DFT results

compound  symmetry  case  observed  theory  remark  result
InBN2  R3m, #160  -  -  LDA  -  directional harmonic mean hole mass ⟨1/mh*⟩⁻¹ 0.410 m₀
lanthanum scandate  Pnma, #62  on the lattice of LaLuO3  -  GGA-PBEsol  -  directional harmonic mean hole mass ⟨1/mh*⟩⁻¹ 1.527 m₀
Ba2BiSbO6  P4/mmm, #123  +2.4% shear strain between [001] and [110]  -  GGA-PBEsol  -  avg. NN distance rNN 2.276 Å; shortest Bi–neighbor distance in the first coordination shell 2.149 Å; longest Bi bond length in the first coordination shell 2.274 Å
Ga2Al2SbAs3  Amm2, #38  -0.75% uniaxial strain along [010]  -  BLYP+D3(BJ)  -  cell volume per atom 24 Å³/atom
Bi3Se4Br  C2/m, #12  -  -  HSE06@PBE  -  calculated minimum direct band gap 1.535 eV
SrCaZr2O6  Fm-3m, #225  -  -  r²SCAN  -  ρ 4.787 g/cm3; avg. NN distance rNN 2.236 Å; a 8.260 Å; mean bond length between the Zr site and its 6 nearest neighbours 2.065 Å
WMoSe4  -  sheet, +0.75% uniaxial strain in its plane, at right angles to a shortest lattice vector  -  HSE06@PBE  -  electron affinity χ 3.3 eV
A15 vanadium-gallium  -  -1% biaxial strain in the (001) plane  -  GGA-PBE  -  density of states within about 0.2 eV of the Fermi energy 1.832 states/eV per atom; highest spin magnetic moment among all atomic sites 0.000 Bohr magnetons; strain-induced change in total energy 1.835 meV per atom; mean in-plane normal stress in the tension-positive convention -1.967 GPa
WNbS3Te  P3m1, #156  -  -  r²SCAN  -  density of states within about 0.2 eV of the Fermi energy 0.611 states/eV per atom
WTiNb2O8  Pm, #6  -1% uniaxial strain along [001]  -  WC  -  density of states within about 0.4 eV of the Fermi energy 0.474 states/eV per atom
YSc2GaN4  C2/m, #12  -  -  vdW-DF-cx  -  directional harmonic mean hole mass ⟨1/mh*⟩⁻¹ 0.263 m₀
Sr3BPO3  P6_3/mmc, #194  on the lattice of Ba3BPO3  -  optB86b-vdW  -  calculated minimum direct band gap 1.716 eV
KAgH2O2  Amm2, #38  -  -  SevenNet-l3i5 (machine-learned potential)  -  formation energy from the elements -0.8 eV per atom
beta-quartz silica  -  -  -  MACE-MPA-0 (machine-learned potential)  -  relative energy vs. the C2/c polymorph 9.93 meV per atom
Hg5STe4  I4/mmm, #139  on the lattice of Sn5STe4  -  GGA-PBE  -  avg. NN distance rNN 2.922 Å; mean bond length between the Hg site and its 6 nearest neighbours 3.160 Å
rubidium hexafluorostannate  P-3m1, #164  -  -  SevenNet-0 (machine-learned potential)  -  cell volume per atom 18 Å³/atom
La3Ti2N3O4  I-4m2, #119  at 8 GPa  -  LDA  -  directional harmonic mean hole mass ⟨1/mh*⟩⁻¹ 0.536 m₀
Ba2BiTaO6  R-3  -1.5% biaxial strain in the (10-10) plane  Ba2BiTaO6 (R-3): band gap 3.2 eV (film, 40 nm, optical absorption)  PBE0@PBE  -  calculated band gap 4.1 eV
AgAsO3  R3m, #160  -  AgAsO3 (Pca21): volume 13.57 Å³/atom (diffraction)  GGA-PBE  doubtful: it relaxed to a cell whose proportions differ from the given one's by over 8%  cell volume per atom 17 Å³/atom
Ti2SnSiO8  Pmmm, #47  at 16 GPa  -  GGA-PBEsol  -  cell volume per atom 10 Å³/atom
SnGeSi2O8  P1  +2.4% biaxial strain in the (001) plane  -  PW91  -  average electron effective mass 0.68 m₀
CuZnS2  Pmc2_1, #26  -0.75% uniaxial strain along [100]  -  GGA-PBE  -  density of states within about 0.2 eV of the Fermi energy 0.659 states/eV per atom; strain-induced change in total energy 0.193 meV per atom; axial stress under uniaxial loading (tensile positive) -0.473 GPa
In2ScAlO4  P-3m1  -  -  revPBE  doubtful  elastic tensor component C44 35.23 GPa; Voigt-Reuss-Hill Poisson ratio ν_VRH 0.281; longitudinal sound velocity vl (polycrystalline) 5.939 km s⁻¹; vt (polycrystal) 3.276 km s⁻¹; θD from elastic constants 453.3 K
B6AsSb5  P3m1, #156  -  -  LDA  -  θD from elastic constants 496.4 K